DFT results

Compound, Space group, Method, Remark, Mean atomic volume [Å^3/atom], measured
CdI2-type GeI2, -, r²SCAN+rVV10, -, 35.5, GeI2 (P-6m2): volume = 32.94 Å³/atom (diffraction)
hexagonal ZrTaP, No. 189, PBEsol, -, 16.5, -
monoclinic Ti2TaW5, No. 12, r²SCAN+SOC, -, 16.1, -
tetragonal SnSe2, No. 122, LDA, doubtful: it relaxed to a cell whose proportions differ from the given one's by over 8%, 28.1, SnSe2 (P-3m1): volume = 25.64 Å³/atom (diffraction)